Crystal, Space group, Case, observed, Method, Volume [Å³/atom]
rhombohedral Sb₂Ga₃P₄As, R3m, -, -, r2SCAN, 24.4
cubic Mo₃Sb, Pm-3n, +2% biaxial strain parallel to (001), -, PET-MAD-S 1.6 (machine-learned potential), 17.0
cubic sodium oxide, Fd-3m, -2% biaxial strain parallel to (111), unstrained Na2O (Fm-3m): volume 14.25 Å³/atom (diffraction), PET-OMAD-S+D3(BJ) (machine-learned potential), 39.3
rhombohedral Ti₂V₃Mo, R-3m, -, -, r2SCAN, 15.2
rhombohedral Ge₄SO₇, R3, -, -, PET-OMat-S (machine-learned potential), 10.5
Mn7Ru, Im-3m, -, -, PBEsol, 11.4
rhombohedral Hg₅SSeTe₃, R3m, -1.6% biaxial strain parallel to (0001), -, PBEsol, 31.0
α-MoB2, P6/mmm, +0.5% uniaxial strain along [1-100], unstrained MoB2 (P6/mmm): volume 8.27 Å³/atom (diffraction), HISS, 8.5
hexagonal MnGa₂Al₆, P-62c, -, -, SOGGA, 15.2
orthorhombic Sr₂Cu₃O₅, Immm, -2.25% biaxial strain parallel to (001), -, PBEsol, 11.9
rhombohedral Mn₄GaGe₃, R3, +1.2% biaxial strain parallel to (10-10), -, MACE-MPA-0 (machine-learned potential), 13.9
Sc2Ti2Ni7Pd5, I-42m, -3% biaxial strain in the (001) plane, -, r2SCAN, 13.0